First-principles data

We ran GGA-PBEsol on Si2 V1 Zr1 (P2₁/m, #11) and found that its mean distance from the V site to its 7 nearest neighbours is 2.598 Å.
We ran PET-OMat-S (machine-learned potential) on NbMoO5 (Amm2) (-2.4% biaxial strain in the (001) plane) and found that its volume is 13.7 Å³/atom.
We ran Tersoff (force field) on R8 Si and found that its volume is 18.2 Å³/atom. Experimentally, Si (Fd-3m) has a volume of 20.02 Å³/atom (diffraction).
We ran GGA-PBEsol on Cd1 S1 (P6₃/mmc, #194) (remark: doubtful) and found that its mean electronic relative permittivity is 9.914 and its long-wavelength refractive index (mean over directions) is 3.149. In experiments on Cd1 S1 (P63mc), the electronic permittivity is 5.2 and the refractive index is 2.48 (at 630 nm).
When cubic RbCdF₃ (Pm-3m, #221) (with the lattice vectors of CsCdF₃) is calculated with GGA-PBEsol, the lowest optical phonon at the zone centre (negative if imaginary) is 45.41 cm⁻¹ and the mean electronic relative permittivity is 2.440.
We ran DFT-LDA on La4 Ni1 O1 S6 (P6₃mc, #186) and found that its net moment is 0.17 μB/atom.
We ran GGA-PBEsol on As1 Au1 Ca1 (P6₃/mmc, #194) and found that its lattice constant a is 4.386 Å, its lattice constant c is 7.859 Å, its density is 7.913 g/cm³, its mean distance to the nearest neighbour is 2.757 Å, its shortest distance from Au to its first shell of neighbours is 2.532 Å and its longest distance from Au to its first shell of neighbours is 2.532 Å. Experiment gives it a = 4.378, c = 7.939 Å (hexagonal, powder XRD).
We ran GGA-PBE on Be1 O1 (P4₂/mnm, #136) (biaxial ε∥ = +1%, (001) plane) and found that its energy relative to the unstrained cell is 1.787 meV/atom and its mean in-plane stress, positive in tension is 3.942 GPa.
When Co2 Ni1 Ru1 (P4/mmm, #123) is calculated with GGA-PBE, the volume is 11.7 Å³/atom.
We ran GGA-PBEsol on N2 Ta1 Ti1 (P3m1, #156) and found that its volume is 12.3 Å³/atom.
When Hf1 O4 Ti1 (I-4m2, #119) (+3% [001] uniaxial strain, lateral dimensions fixed) is calculated with GGA-PBEsol, the energy relative to the unstrained cell is 7.025 meV/atom and the uniaxial stress, positive in tension is 6.302 GPa.
When Fe2PtNi (I4/mmm) is calculated with GGA-PBEsol, the mean Fermi velocity is 4.460 10⁵ m/s, the largest spin moment on one atom is 2.761 μB, the Drude plasma energy (mean over directions) is 6.011 eV, the Drude plasma energy (in the basal plane) is 6.021 eV, the Drude plasma energy (along c) is 5.992 eV and the resistivity times mean free path, ρλ (mean over directions) is 7.996 10⁻¹⁶ Ω m².